Formula  Symmetry  Functional  Result  observed
Zr3CdSe3S4  R-3  HSE06 hybrid DFT  computed band gap 1.77 eV  -
HfGeO4  I4_1/amd  r2SCAN meta-GGA  atomic volume 11.6 Å3/atom  HfGeO4 (I41/a): volume 10.34 Å³/atom (diffraction)
PtRuAs  Fm-3m  r2SCAN+rVV10  magnetization M 0.00 μB/atom  -
CaSrBN2Cl  R3m  r2SCAN+U ΔSCF, scaled to measurement  estimated E_abs (Ce³⁺, lowest 4f→5d) 2.81 eV  -
ThTb6Se8  C2/m  r2SCAN meta-GGA  compression modulus 76 GPa  -
YScSiS  Cmcm  r2SCAN meta-GGA  atomic volume 19.6 Å3/atom  -
TiCdLi2Te4  I-42m  r2SCAN+rVV10  atomic volume 31.4 Å3/atom  -
VCu3Te2S2  Cmm2  r2SCAN+rVV10  G-modulus 26 GPa; modulus of elasticity in tension 65 GPa  -